GW (G0W0@PBE) gives Li$_{2}$PbTeO$_{6}$ (No. 146) a calculated E$_{gap}$ of 1.92 eV.

optB88-vdW gives rock-salt SrSe (Fm-3m) (at 4 GPa) an average volume per atom of 28.6 Å3/atom. When SrSe (Fm-3m) at ambient pressure is measured, the volume is 30.23 Å³/atom (diffraction).

rSCAN gives tetragonal NbRu a DOS near E$_{F}$ (about ±0.2 eV) of 1.138 states/eV per atom and a mean Fermi speed of 4.736 10⁵ m/s.

MACE-MPA-0 (machine-learned potential) gives MnCoSb4 (P2/m) (remark: without LO-TO splitting) a maximum zone-center phonon frequency (no LO-TO splitting) of 249 cm^-1.